K6CdTe4 (P63mc): theory against experiment

Band gap
- experiment: 2.51 eV (powder, optical)
- calculated, PBE+D3(BJ): 1.64 eV
- calculated, GGA-PBE: 1.66 eV
- calculated, PW91: 1.67 eV
- calculated, DD-r2SCANH with spin-orbit coupling: 3.04 eV
- calculated, HSE: 2.38 eV
- calculated, HSE06@PBE: 2.31 eV
- calculated, r2SCAN+D3(BJ): 2.06 eV
- calculated, DD-RSH-CAM with spin-orbit coupling: 3.11 eV
- calculated, r²SCAN: 2.07 eV
- calculated, r2SCAN+rVV10: 1.91 eV